Computed values

When cubic Fr2KGaCl6 in Fm-3m, #225 is calculated with AK13, the calculated E_g^dir is 4.711 eV. We ran HSE06 on Zn3CdGa2N2O4 in P1 (+0.75% uniaxial strain along [100]) and found that its calculated E_g^dir is 2.166 eV. We ran PBEsol+D3(BJ) on monoclinic AlAu3O6 in C2/m, #12 (uniaxially strained by -0.5% along [010]) and found that its calculated E_g^dir is 0.967 eV. When hexagonal WSe2 in P-6m2, #187 (at 2 GPa) is calculated with GFN1-xTB (tight binding), the calculated E_g^dir is 2.067 eV. Experiment gives WSe2 (P63/mmc) a smallest direct gap of 1.69 eV (as the energy of the A exciton, extrapolated to 0 K, by reflectance contrast spectroscopy, on a flake 20 nm thick).